r2SCAN+U run on tetragonal CuPtO2 (No. 98) finished: volume = 11.8 Å³ per atom
r2SCAN+U run on Ga2CrO5 (C2/m) finished: volume = 10.6 Å³ per atom
DFT-HSE06 run on orthorhombic NiRuTaO6 (No. 65) finished: volume = 10.8 Å³ per atom
DFT-r2SCAN run on orthorhombic BaBiSnF7 (No. 19) finished: volume = 16.6 Å³ per atom
DFT-r2SCAN run on orthorhombic SrInAlO4 (No. 62) finished: volume = 11.7 Å³ per atom
DFT-r2SCAN run on monoclinic Y2Pt3Si (No. 4) finished: volume = 19.3 Å³ per atom
DFT-r2SCAN run on orthorhombic MgAlBO4 (No. 62) finished: volume = 8.7 Å³ per atom; vs observed: volume 8.66 Å³/atom (diffraction)
r2SCAN+rVV10 run on Ge3SiTe5 (Cm) finished: volume = 30.3 Å³ per atom